DD-RSH-CAM run on solid hydrogen peroxide (HO) (P41212), at 2 GPa finished: calculated minimum direct band gap = 11.08 eV
PBEsol run on copper gallium telluride (CuGa₂Te₄) (P4̄2m) finished: E_f = -0.19 eV/atom
M06-SX run on W2Se3Te (P3m1), -1.5% biaxial strain in the (0001) plane finished: calculated VBM–CBM gap = 1.57 eV
r²SCAN run on ClHfS₂Tl (P2₁/m), [010] axis strained by +3%, remaining dimensions unchanged finished: lowest Γ-point phonon frequency excluding acoustic modes (imaginary reported as negative) = 24.60 cm-1, ε_∞ (isotropic average) = 5.702, direction-averaged n(0) = 2.388
LDA (VWN) run on Y3Cu2 (Cmmm) finished: electronic DOS in a window of about ±0.2 eV centered on the Fermi energy = 1.042 states/eV per atom
PBEsol run on ordered Sc₀.₂₅In₀.₂₅Al₀.₅N (R3m), +0.5% biaxial strain parallel to (0001) finished: mean atomic volume = 10.2 Å^3/atom
PBEsol run on Zr-Ni-Cu compound Zr₄NiCu (I422) (remark: without LO-TO splitting) finished: highest optical phonon frequency at Γ = 236 cm-1
PBEsol run on Mn (R3̄m), +2% biaxial strain parallel to (0001) (remark: without LO-TO splitting) finished: highest optical phonon frequency at Γ = 295 cm-1
PET-OMAD-S+D3(BJ) (machine-learned potential) run on Al6As5Sb (C222) finished: elastic-constant Debye temperature T_D = 346.7 K
r²SCAN run on calcium gold antimonide (CaAuSb) (P6₃mc), uniaxially strained by +1.2% along [11̄00] finished: mean atomic volume = 25.2 Å^3/atom; vs measured: unstrained CaAuSb (P63/mmc): volume = 23.85 Å³/atom (diffraction)
r²SCAN run on D022-GaMn₃ (I4/mmm), uniaxially strained by -1% along [001] finished: average lateral strain = 0.297 %
PBEsol run on magnesium zinc oxide (MgZn₂O₃) (Pmm2) finished: lowest Γ-point phonon frequency excluding acoustic modes (imaginary reported as negative) = 69.00 cm-1, lattice thermal conductivity (κ_xx + κ_yy + κ_zz)/3 at 300 K = 26.15 W/(m K), orientation-averaged phonon thermal conductivity at 300 K for isotopically pure material = 28.04 W/(m K)
PET-OMat-S (machine-learned potential) run on Cd₅S₄Te₂Zn (P3m1) finished: C44 = 14.72 GPa, Voigt-Reuss-Hill Poisson ratio ν_VRH = 0.348, isotropic aggregate V_P = 3.661 km/s, polycrystalline shear wave velocity = 1.765 km/s, elastic-constant Debye temperature T_D = 193.9 K
PET-OMAD-S (machine-learned potential) run on AlB₂Ga₂Sb₅ (R3m) finished: lowest Γ-point phonon frequency excluding acoustic modes (imaginary reported as negative) = 31.38 cm-1
HSE06 run on Ti-Rh-Al compound TiRhAl₂ (P4mm) finished: electronic DOS in a window of about ±0.2 eV centered on the Fermi energy = 0.492 states/eV per atom, Fermi-surface average of v_F = 3.927 10⁵ m/s
TPSS run on Ti-Ru-Pd-Pt compound TiRuPdPt (Pmmm) finished: electronic DOS in a window of about ±0.2 eV centered on the Fermi energy = 0.836 states/eV per atom, Fermi-surface average of v_F = 3.603 10⁵ m/s